B2 CoAl (space group Pm-3m), at 6 GPa; MS2; volume per atom 11 Å³/atom
trigonal HfPtSSe3 (space group P3m1, no. 156); PBE+D3(BJ); volume per atom 22 Å³/atom
Fe3Co3S8 (space group R-3m); WC; net magnetic moment μ 0.2 Bohr magnetons per atom
LiCuO (space group C2/c), at 2.5 GPa; DFT (r2SCAN); volume per atom 11 Å³/atom [experiment: LiCuO (I4/mmm) at ambient pressure: volume 11.50 Å³/atom (diffraction)]
cubic strontium hydride fluoride (SrHF) (space group F-43m, no. 216), ε_biax = -1.5% in the (001) plane; DFT (LDA); computed lowest direct bandgap 4.316 eV
orthorhombic B3CoW3 (space group Cmcm, no. 63); DFT-PBE; maximum site-projected spin moment 0.000 μB
Ni3Pd (space group P-6m2); PET-OMat-S (machine-learned potential); minimum optical phonon frequency ω_min at the Γ point (imaginary modes negative) 73.23 cm⁻¹
Co2NiCu2 (space group P3m1); EAM (force field); volume per atom 11 Å³/atom
rhombohedral GST124 (GeSb2Te4) (space group R-3m, no. 166), +1% uniaxial strain parallel to [1-100]; SevenNet-l3i5 (machine-learned potential); volume per atom 31 Å³/atom
monoclinic germania (GeO2) (space group C2/c, no. 15), ε_biax = -0.8% in the (001) plane; DFT-PBE; total energy per atom referenced to zero strain 0.690 meV atom⁻¹; mean in-plane normal stress in the tension-positive convention -0.563 GPa
trigonal AlAs2Ga3Sb2 (space group P3m1, no. 156); PET-OMat-S (machine-learned potential) (remark: without LO-TO splitting); top zone-centre optical mode 343 cm⁻¹
trigonal Ge2Si3Sn (space group P3m1, no. 156); PET-MAD-S 1.6 (machine-learned potential); minimum optical phonon frequency ω_min at the Γ point (imaginary modes negative) 57.30 cm⁻¹
tetragonal Cu6InSn (space group P4/mmm, no. 123), +1% (001) biaxial strain, out-of-plane dimension fixed; DFT-PBE; computed energy gap 0.0 eV
tetragonal CoFe2Pd (space group P4/mmm, no. 123); DFT (LDA); net magnetic moment μ 1.8 Bohr magnetons per atom
tetragonal Au4O4V (space group I-42m, no. 121), +1% uniaxial strain parallel to [001]; DFT-PBE; computed energy gap 0.0 eV
trigonal Al5BN5P (space group P3m1, no. 156), uniaxial [0001] strain of +2.4%, laterally clamped; DFT (LDA); ⟨d_NN⟩ 1.851 Å; shortest bond length from B to its first coordination sphere 1.594 Å; first-shell B bond distance (max.) 1.594 Å